{"compound": "SrCaMgSi₇", "space_group": "P4̄m2", "method": "PET-OMat-S (machine-learned potential)", "cell volume per atom [Å³/atom]": 20.1}
{"compound": "beta-manganese pyrovanadate", "system": "-2.4% isotropic strain within the (001) plane", "method": "r2SCAN+SOC", "computed bandgap energy [eV]": 1.12, "experimental value": "unstrained Mn2V2O7 (beta, monoclinic thortveitite-like, C2/m): band gap = 1.75 eV (powder, UV-vis diffuse reflectance)"}
{"compound": "C₂H₆Hg", "space_group": "P2₁/c", "system": "P = 2 GPa", "method": "rVV10", "cell volume per atom [Å³/atom]": 9.3}
{"compound": "InAl₅Sb₆", "space_group": "Pm", "system": "+1% isotropic strain within the (001) plane", "method": "GGA-PBEsol", "lattice constant a [Å]": 7.698, "b-axis lattice constant [Å]": 4.450, "lattice parameter c [Å]": 10.71, "crystallographic density D_x [g/cc]": 4.437, "mean distance to the closest neighbouring atom [Å]": 2.683, "shortest Sb–neighbor distance in the first coordination shell [Å]": 2.661}